Computed values

formula  symmetry  case  lab value  theory  result
orthorhombic YFe2CAs  Cmcm, No. 63  double counting: fixed, bands: pbesol, kelvin: 600  -  PBEsol+DMFT at 600 K with a fixed double counting  spectral weight on magnetic ions normalised to the total at the poorer edge of the DMFT energy gap, assigned 0 if there is no gap or a broad band sets it 0.00 %
NiCoMnMo4B7N7Se2S6Cl6  P-3  -  -  HSE06  computed direct band gap 1.84 eV
Mn3CoNiB5  Cmcm  -  -  r²SCAN  total magnetic moment per atom 0.00 μB/atom
orthorhombic calcium copper nitride (Ca2Cu5N3)  Cmmm, No. 65  -  -  r²SCAN  total magnetic moment per atom 0.00 μB/atom
tetragonal protactinium manganese gallium germanide (PaMn2GaGe)  I4mm, No. 107  (0 0 1) surface  -  r²SCAN  surface energy σ 1.94 J m-2
monoclinic zirconium vanadium chromium arsenide (Zr4V3CrAs4)  P2_1/m, No. 11  (2 0 -1) surface  -  r²SCAN  surface energy σ 1.90 J m-2
Y2Mn3Si  R-3m  -  -  r²SCAN  total magnetic moment per atom 0.00 μB/atom
Tl2RaGeTe4  I-42m  -  -  the RPA on the volume (on r2SCAN's orbitals)  RPA equilibrium volume 35.57 Å3/atom
monoclinic iron gallium oxide (FeGaO3)  C2/m, No. 12  -  -  LDA+U, by the generalised Bloch theorem  GBT spin-spiral energy gain ΔE vs. the lowest collinear state 11.4 meV per magnetic atom; pitch length of the magnetic spiral calculated with the generalized Bloch theorem 11 Å
tetragonal nickel palladium germanide (NiPdGe)  P4/nmm, No. 129  -  -  r²SCAN  incompressibility 177 GPa
hexagonal calcium zirconium oxide (Ca3ZrO5)  P6_3/mmc, No. 194  -  -  r²SCAN  E_f -3.22 eV/atom
orthorhombic ZnGaGeN3  Pna2_1, No. 33  -  ZnGaGeN3 (alloy, P63mc): band gap = 3.03 eV (diffuse reflectance)  r²SCAN  computed direct band gap 2.22 eV
monoclinic CoSiTe4  P2/m, No. 10  -  -  r2SCAN+rVV10  total magnetic moment per atom 0.00 μB/atom
Lu3O4  C2/m  -  -  r2SCAN+rVV10  E_f -3.67 eV/atom
orthorhombic SbC2N2F5  Cmcm, No. 63  -  -  HSE06  computed direct band gap 6.31 eV
Ba2MnAuTe2F3  C2/m  -  -  r2SCAN+rVV10  largest atom-resolved magnetic moment 4.32 μB; magnetic polarization J 0.00 T; energy of the lowest non-ferromagnetic order relative to the ferromagnetic state -72 meV per magnetic atom